Calculated properties

trigonal Al2 Ga2 La1 Y1 (#164) by AM05 -> DOS near EF (about ±0.4 eV) 0.578 states/eV per atom
monoclinic Cd1 Ir7 V8 (#12), two solute atoms far from each other by HSE06 hybrid DFT -> DOS near EF (about ±0.4 eV) 0.607 states/eV per atom
tetragonal Rh1 Ti2 (#139), substitutional Sb on the Ti site, 5.56% Sb doping by DFT (PBEsol) -> DOS near EF (about ±0.4 eV) 0.659 states/eV per atom
cubic Co4 Sc1 Zn1 (#216), substitutional Al on the Zn site, 1/4 substitution by r2SCAN meta-GGA -> DOS near EF (about ±0.4 eV) 0.876 states/eV per atom, spin polarization near the Fermi level -51.88 %, net magnetic moment of the simulation cell (spin only) 23.73 Bohr magnetons, maximum local spin moment 1.759 Bohr magnetons
tetragonal Cu2 Fe4 Sc5 Zr1 (#139) by r2SCAN meta-GGA (remark: doubtful: the average over energy may be far from the value at the Fermi level itself, and can even change the other way) -> DOS near EF (about ±0.4 eV) 0.570 states/eV per atom
C15 TiCo2 (#227), substitutional Cr on the Ti site, 1/8 substitution by r2SCAN meta-GGA -> DOS near EF (about ±0.4 eV) 1.001 states/eV per atom, spin polarization near the Fermi level -34.22 %, net magnetic moment of the simulation cell (spin only) 20.28 Bohr magnetons, maximum local spin moment 3.136 Bohr magnetons
tetragonal Mo4 Rh5 W1 (#123), substitutional Hf on the Mo site (site 2 of 2), 25% Hf doping by HSE06 hybrid DFT -> DOS near EF (about ±0.4 eV) 0.512 states/eV per atom
tetragonal Pd1 Rh2 Zn3 (#123) by r2SCAN meta-GGA -> DOS near EF (about ±0.4 eV) 0.432 states/eV per atom
cubic Ag1 Pd2 Te4 (#227) by SG4 -> DOS near EF (about ±0.4 eV) 0.571 states/eV per atom
HfTiV2Se8, neutral Hf-on-V antisite in a sheet, 36-atom cell by DFT (PBEsol) (remark: doubtful) -> DOS near EF (about ±0.4 eV) 0.478 states/eV per atom, maximum local spin moment 0.898 Bohr magnetons
Heusler ZrAu2In (Fm-3m), neutral Zr-on-In antisite, 32-atom cell by HSE06 hybrid DFT -> DOS near EF (about ±0.4 eV) 0.322 states/eV per atom
tetragonal B1 Mg1 Pd1 Rh2 (#123), neutral B-on-Pd antisite, 30-site supercell by r2SCAN meta-GGA -> DOS near EF (about ±0.4 eV) 0.598 states/eV per atom
Mo1 Re1 S6 Ti1, neutral S vacancy (next to 2 Mo and 1 Ti) in a sheet, 27-site supercell by optB88-vdW -> DOS near EF (about ±0.4 eV) 0.250 states/eV per atom
orthorhombic Pd1 Pt5 Zn2 (#55), neutral Pt vacancy (site 2 of 3), 32-site supercell by r2SCAN meta-GGA -> DOS near EF (about ±0.4 eV) 0.755 states/eV per atom
orthorhombic Cu1 Ni1 Sn2 (#51) by r²SCAN+rVV10 -> DOS near EF (about ±0.4 eV) 0.464 states/eV per atom
cubic Ag1 Sc1 Y1 Zn1 (#216) by OFR2 -> DOS near EF (about ±0.4 eV) 0.850 states/eV per atom
monoclinic Mg3 Sc1 Zr2 (#12) by optB88-vdW -> DOS near EF (about ±0.4 eV) 0.928 states/eV per atom
tetragonal Ge4 In1 Sr2 Zn3 (#115) by rSCAN -> DOS near EF (about ±0.4 eV) 0.212 states/eV per atom
orthorhombic In1 Ni3 Ru1 Si7 (#36), two solute atoms far from each other by vdW-DF-cx -> DOS near EF (about ±0.4 eV) 0.289 states/eV per atom
A15 V3Ni, substitutional Mo on the vanadium site, 1/24 substitution by HSE06 hybrid DFT -> DOS near EF (about ±0.4 eV) 0.837 states/eV per atom
cubic Al1 Se8 W4 (#216), substitutional Br on the Se site (4-fold site), 1/16 substitution by HSE06 hybrid DFT -> DOS near EF (about ±0.4 eV) 0.242 states/eV per atom
triclinic C3 Hf3 N2 Zr2 (#1), neutral Hf vacancy (site 3 of 3), 30-site supercell by r²SCAN+SOC -> DOS near EF (about ±0.4 eV) 0.151 states/eV per atom
tetragonal Co1 Mo2 Nb3 (#123) by optB88-vdW -> DOS near EF (about ±0.4 eV) 0.932 states/eV per atom
orthorhombic N1 Zn1 Zr3 (#63) by DFT-LDA -> DOS near EF (about ±0.4 eV) 0.683 states/eV per atom
orthorhombic Au3 Ca2 Sn1 Zn4 (#21), substitutional Pd on the Au site (8-fold site), 1/9 substitution by DFT (PBEsol) -> DOS near EF (about ±0.4 eV) 0.407 states/eV per atom
trigonal Ga1 Sb1 Se2 Te1 (#156) by DFT-LDA -> DOS near EF (about ±0.4 eV) 0.185 states/eV per atom
monoclinic Nb2 S7 Se3 Sn3 (#8) by rev-vdW-DF2 -> DOS near EF (about ±0.4 eV) 0.240 states/eV per atom
YRhAuAg (Pmmm), neutral Ag-on-Rh antisite, 32-atom cell by DFT (PBEsol) -> DOS near EF (about ±0.4 eV) 0.419 states/eV per atom
L10 FePt (P4/mmm) by r2SCAN meta-GGA -> DOS near EF (about ±0.4 eV) 0.608 states/eV per atom, spin polarization near the Fermi level -54.94 %, maximum local spin moment 3.281 Bohr magnetons [measured: ordered moment 2.8 μB (for Fe, by neutron diffraction, on a bulk sample)]
orthorhombic Au3 Pt1 (#25) by optPBE-vdW -> DOS near EF (about ±0.4 eV) 0.463 states/eV per atom
tetragonal Fe1 Pt2 Zn1 (#123), substitutional Au on the Fe site, 1/8 substitution by r2SCAN meta-GGA -> DOS near EF (about ±0.4 eV) 0.431 states/eV per atom, spin polarization near the Fermi level -46.25 %, net magnetic moment of the simulation cell (spin only) 26.63 Bohr magnetons, maximum local spin moment 3.429 Bohr magnetons
Mg2Au4Sn (C2/m), neutral Mg-on-Sn antisite, 42-atom cell by r²SCAN+SOC -> DOS near EF (about ±0.4 eV) 0.294 states/eV per atom